Calculated properties

| compound | symmetry | system | method | remark | result | observed |
|---|---|---|---|---|---|---|
| orthorhombic Zn$_{6}$SSe$_{2}$Te$_{3}$ | Amm2 | - | Stillinger-Weber (force field) | - | shear sound speed (polycrystalline) 2.472 km s⁻¹; Debye temperature from elastic wave velocities 281.4 K | - |
| Zn5STe4 | R-3m | - | DFT (PBEsol) | - | E$_{f}$ -0.2 eV atom⁻¹ | - |
| cubic Pt$_{2}$Mg | Fd$\bar{3}$m | - | MACE-MPA-0 (machine-learned potential) | - | E$_{f}$ -0.5 eV atom⁻¹ | - |
| SrCa₃SiGe | Cm | - | MACE-MPA-0+D3(BJ) (machine-learned potential) | - | E$_{f}$ -0.6 eV atom⁻¹ | - |
| trigonal Al$_{2}$Cd$_{2}$S$_{2}$Se$_{3}$ | P$\bar{3}$m1 | - | rev-vdW-DF2 | - | volume per atom 24 Å³/atom | - |
| orthorhombic PbZr$_{3}$C | Cmcm | (010) plane strained biaxially by -0.8% | PET-OMat-S (machine-learned potential) | - | volume per atom 20 Å³/atom | - |
| hexagonal Ti$_{2}$Te | P6$_{3}$/mmc | - | WC+SOC | - | near-Fermi-level density of states (DOS, window half-width ≈ 0.2 eV) 0.725 states/eV per atom | - |
| ReTe2 | Pa-3 | - | DFT-LDA | - | near-Fermi-level density of states (DOS, window half-width ≈ 0.4 eV) 1.087 states/eV per atom | - |
| ScFeC2 | Amm2 | -0.8% biaxial strain in the (001) plane | r2SCAN meta-GGA | - | near-Fermi-level density of states (DOS, window half-width ≈ 0.2 eV) 0.481 states/eV per atom; Fermi-surface average of v$_{F}$ 2.711 10⁵ m/s; spin polarization near E$_{F}$ -54.65 %; maximum local spin moment 1.686 Bohr magnetons | - |
| AlB2-type TaB$_{2}$ | - | (10$\bar{1}$0) plane strained biaxially by +3% | TM | - | reflectance R at λ = 589 nm 71.42 %; real part of the complex refractive index at 589 nm 1.952; extinction coefficient k at 589 nm 4.314; real part of the complex refractive index at 193 nm 2.168; extinction coefficient k at 193 nm 2.047 | - |
| tetragonal K$_{2}$Ca$_{2}$SbBi | P4mm | - | DFT (PBEsol) | - | B$_{0}$ 19 GPa | - |
| CsSbTe2 | R3m | +1.2% shear strain between [0001] and [11-20] | DFT-LDA | - | conduction-band effective mass 0.14 m0 | - |
| Zn3CdGa2N2O4 | P1 | -0.75% uniaxial strain along [100] | r2SCAN meta-GGA | - | calculated minimum direct band gap 1.204 eV | - |
| trigonal AlSiO$_{3}$ | P$\bar{3}$1m | - | SevenNet-l3i5+D3(BJ) (machine-learned potential) | without LO-TO splitting | top zone-centre optical mode 780 cm⁻¹ | - |
| Y₄SiPTe₂ | No. 74 | - | DFT (PBEsol) | - | volume per atom 26 Å³/atom | - |
| tetragonal Ir$_{2}$FeHf | P4/mmm | - | MACE-MPA-0 (machine-learned potential) | - | E$_{f}$ -0.6 eV atom⁻¹ | - |
| B20 MnSi | P2$_{1}$3 | ε_[001] = +0.5%, uniaxial | DFT (PBEsol) | - | net spin moment 0.5 μB per atom | unstrained MnSi (B20, P213): saturation moment per atom = 0.2 μB (spontaneous moment per Mn; helimagnetic in zero field) |
| trigonal Zn$_{2}$Rh$_{3}$Sb | P$\bar{3}$m1 | - | r2SCAN meta-GGA | - | volume per atom 15 Å³/atom | - |
| hexagonal Zn$_{3}$Ga$_{2}$RuSc$_{3}$ | P$\bar{6}$2m | - | r2SCAN meta-GGA | - | volume per atom 17 Å³/atom | - |
| orthorhombic GaMnAg$_{2}$Se$_{4}$ | Aem2 | - | r2SCAN meta-GGA | doubtful: it includes the strain energy of another functional's geometry | energy relative to the I$\bar{4}$ ordering 10.61 meV atom⁻¹ | - |
| Mg2Cd2S3Se | C2 | - | DFT (PBEsol) | - | volume per atom 24 Å³/atom | - |
| tetragonal Pt$_{5}$Gd$_{2}$Si$_{2}$ | P4/mmm | - | r2SCAN meta-GGA | - | shear sound speed (polycrystalline) 1.920 km s⁻¹; Debye temperature from elastic wave velocities 248.1 K | - |
| monoclinic Sn$_{2}$Cu$_{2}$Te$_{3}$ | P2$_{1}$/c | at 4 GPa | HSE06 hybrid DFT | - | near-Fermi-level density of states (DOS, window half-width ≈ 0.4 eV) 0.213 states/eV per atom | - |
| hexagonal FeNi$_{3}$ | P6$_{3}$/mmc | - | DFT (PBEsol) | - | volume per atom 11 Å³/atom | FeNi3 (Pm-3m): volume = 11.14 Å³/atom (diffraction) |